First-principles data

| Formula | Space group | experiment | Method | Remark | Result |
|---|---|---|---|---|---|
| cubic TmPt2 | Fd-3m | - | r2SCAN+D4 | - | formation energy -1.19 eV/atom |
| bixbyite-type thulium sesquisulfide | - | volume = 24.35 Å³/atom (diffraction) | optB88-vdW | - | volume 24.4 Å³/atom |
| rocksalt rubidium bromide | Fm-3m | RbBr (Fm-3m): highest zone-centre phonon = 88 cm⁻¹ (film, far-infrared transmission) | PET-OMAD, harmonic, on a structure that the potential relaxed and DFT didn't | without LO-TO splitting | highest zone-center phonon frequency 84 cm-1 |
| NaCl-type barium monoxide | - | band gap = 4.2 eV (single crystal) | DFT-HSE06 | - | calculated band gap 3.31 eV |